Computed values

- GaAl₄N₅ in I4̄: LDA average volume per atom 10.4 Å³ per atom
- Pb₂Ge₂PAs₃ in C2: PBEsol average volume per atom 24.7 Å³ per atom
- MgCdSe₂ in P4̄m2, (001) plane strained biaxially by -3.6%: TM average volume per atom 26.6 Å³ per atom
- RhCu₄Al₅ in P4/m: HSE06 average volume per atom 13.2 Å³ per atom
- barium nitride in R3̄c: r2SCAN average volume per atom 26.5 Å³ per atom
- InGaAlN₃ in P3m1, (112̄0) plane strained biaxially by -2%: r2SCAN average volume per atom 12.1 Å³ per atom
- BiSbGeO₅ in Cm: PBEsol average volume per atom 14.3 Å³ per atom
- BaAgI₃ in C2/m: r²SCAN+D4 average volume per atom 40.8 Å³ per atom
- rock-salt hafnium nitride in Fm3̄m, (111) plane strained biaxially by +1%: r2SCAN average volume per atom 11.7 Å³ per atom [lab value: unstrained HfN (Fm-3m): volume 11.53 Å³/atom (diffraction)]
- Ca₂OBrI in C2/m: r²SCAN+D4 average volume per atom 27.9 Å³ per atom
- RbKLi2Se2 in P4mm: MS1 average volume per atom 25.9 Å³ per atom
- Ti₂W₂GeSi in P4mm: HSE06 average volume per atom 15.7 Å³ per atom
- HfZrSnTe₆ in P3m1: rev-vdW-DF2 average volume per atom 32.0 Å³ per atom
- Ti₆PdPt in Pm3̄, (110) plane strained biaxially by +2.25%: HISS average volume per atom 16.0 Å³ per atom
- WRuCoNi in Pmmm: r²SCAN+rVV10 average volume per atom 12.4 Å³ per atom
- lithium niobite (LiNbO₂): optPBE-vdW average volume per atom 9.7 Å³ per atom [lab value: volume 9.66 Å³/atom (diffraction)]